Computed values

With r²SCAN, we obtain for BaCoN (space group Pnma, orthorhombic) a magnetization M of 0.00 μ_B/atom.

With r²SCAN, we obtain for AgGaLa₂O₆ (space group R3̄, rhombohedral) a ρ of 7.15 g cm⁻³, a decomposition energy (negative if stable) of 117 meV per atom and an E_coh of 5.42 eV/atom.

With r²SCAN, we obtain for Ge₂Rh₃Sn₂ (space group I2₁3, cubic) an E_f of -0.25 eV/atom.

With HSE06, we obtain for Na₆O₂Se (space group Fm3̄m, cubic) a calculated band gap E_g of 1.59 eV.

Calculations on Hg₃Mn₂Se₃ (space group P3̄m1, trigonal) with r2SCAN+rVV10 yield a ρ of 8.44 g cm⁻³, an E_coh of 2.62 eV/atom and a D(E_F) of 0.30 per eV per atom.

Calculations on Te₃Tl₂ (space group C2/c, monoclinic) with r2SCAN+rVV10 yield a cell volume per atom of 33.4 Å³/atom. Experiment gives Te3Tl2 (Cc) a volume of 32.91 Å³/atom (diffraction).

Calculations on Cl₄MnNi (space group P2₁2₁2, orthorhombic) with r2SCAN+U yield an E_f of -1.29 eV/atom.

With r²SCAN, we obtain for H₂PdRb₂ (space group I4/mmm, tetragonal) a ρ of 3.92 g cm⁻³, a decomposition energy (negative if stable) of -26 meV per atom and an E_coh of 2.34 eV/atom.

With r2SCAN+rVV10, we obtain for Ag₂Cu₂O₃ (space group I4₁/amd, tetragonal) a ρ of 7.13 g cm⁻³, a decomposition energy (negative if stable) of 18 meV per atom and an E_coh of 3.83 eV/atom.

With r²SCAN, we obtain for BeOs₂Ta (space group Fm3̄m, cubic) a ρ of 17.02 g cm⁻³, an E_coh of 7.25 eV/atom and a D(E_F) of 0.65 per eV per atom.

Calculations on HgIBr (space group C2/m) with r2SCAN+rVV10 yield a ρ of 6.34 g cm⁻³, a decomposition energy (negative if stable) of 2 meV per atom and an E_coh of 1.66 eV/atom.

With a learned potential, on a structure that the potential relaxed and DFT didn't, we obtain for Na₃P₅Ru₄ (space group C2/m, monoclinic) a volume of the MLFF-optimized structure without DFT optimization of 16.60 Å³/atom, an E_f (MLIP energy and geometry, not DFT-relaxed) of -0.504 eV/atom and an energy relative to competing phases from a machine-learning potential, on a geometry optimized with the potential but not with DFT of 93 meV per atom.

Calculations on As₂Te₃ (space group Cm, monoclinic) with rev-vdW-DF2 yield a calculated smallest direct bandgap minus fundamental bandgap of an isolated layer of 0.05 eV, a monolayer ionization potential of 5.18 eV, a work function difference ΔΦ between the two faces of a free-standing layer of 0.41 eV, a calculated band gap increase from bulk to freestanding monolayer of 1.42 eV and a 2D magnetization M_2D of a freestanding layer of 0 μB per nm².

Calculations on As₇Co₄Cs₃Mn₄ (space group P4/mmm, tetragonal) with r²SCAN yield a ρ of 5.60 g cm⁻³, an E_coh of 3.43 eV/atom and a D(E_F) of 0.25 per eV per atom.

Calculations on ordered LiMg₀.₅Zn₀.₅As (space group P4̄m2, tetragonal) with r²SCAN yield a magnetization M of 0.00 μ_B/atom.

With r2SCAN+U, we obtain for Mn₃O₆Y₂ (space group C2/m, monoclinic) a cell volume per atom of 13.1 Å³/atom.